formula	space group	case	measured	method	result
D022 NbAl3	I4/mmm	-	a = 3.832, c = 8.597 Å (D0_22, polycrystal, about 0.9 at.% Ni dissolved, X-ray diffraction); NbAl3 (DO22, I4/mmm): density = 4.5 g/cm³ (approximate)	GGA-PBEsol	lattice parameter along the a axis 3.823 angstrom; length of lattice vector c 8.566 angstrom; ρ 4.611 g/cm³; mean nearest-neighbour (NN) spacing 2.703 angstrom; average distance between Nb and its 12 nearest neighbours 2.815 angstrom
zinc-blende BP	F-43m	-	a = 4.538 Å, density = 2.9 g/cm³	GGA-PBEsol	lattice parameter along the a axis 4.518 angstrom; ρ 3.010 g/cm³; mean nearest-neighbour (NN) spacing 1.956 angstrom; shortest B–neighbor distance in the first coordination shell 1.956 angstrom; maximum first-shell B–neighbour separation r_max 1.956 angstrom
alpha-Zr	No. 194	-	a = 3.231, c = 5.148 Å (α (hexagonal), 293 K), density = 6.51 g/cm³ (hcp, 293 K)	GGA-PBEsol	lattice parameter along the a axis 3.183 angstrom; length of lattice vector c 5.117 angstrom; ρ 6.746 g/cm³; mean nearest-neighbour (NN) spacing 3.150 angstrom; d_min(Zr–any atom) 3.150 angstrom
HfSiC2	P-4m2	+1% biaxial strain in the (001) plane	-	r²SCAN	lattice parameter along the a axis 3.333 angstrom; length of lattice vector c 4.750 angstrom; ρ 7.256 g/cm³; mean nearest-neighbour (NN) spacing 2.005 angstrom; shortest Si–neighbor distance in the first coordination shell 1.959 angstrom; maximum first-shell Si–neighbour separation r_max 1.959 angstrom
scheelite-type PbWO4	No. 88	-	a = 5.45, c = 12.03 Å (H0_4), density = 8.23 g/cm³ (scheelite, single crystal, X-ray density, X-ray diffraction)	GGA-PBEsol	lattice parameter along the a axis 5.465 angstrom; length of lattice vector c 11.91 angstrom; ρ 8.499 g/cm³; mean nearest-neighbour (NN) spacing 1.932 angstrom
HfSiSe	No. 129	-	a = 3.63, c = 8.32 Å (tetragonal), density = 8.65 g/cm³ (tetragonal, X-ray density)	GGA-PBEsol	lattice parameter along the a axis 3.572 angstrom; length of lattice vector c 8.271 angstrom; ρ 8.985 g/cm³; mean nearest-neighbour (NN) spacing 2.659 angstrom
Hf2Ge	No. 140	-	a = 6.595 Å (polycrystal, powder X-ray diffraction)	GGA-PBEsol	lattice parameter along the a axis 6.545 angstrom; length of lattice vector c 5.262 angstrom; ρ 12.66 g/cm³; mean nearest-neighbour (NN) spacing 2.745 angstrom; shortest Hf–neighbor distance in the first coordination shell 2.802 angstrom; maximum first-shell Hf–neighbour separation r_max 3.498 angstrom
TiW2	No. 139	-	-	GGA-PBEsol	lattice parameter along the a axis 3.141 angstrom; length of lattice vector c 9.496 angstrom; ρ 14.73 g/cm³; mean nearest-neighbour (NN) spacing 2.699 angstrom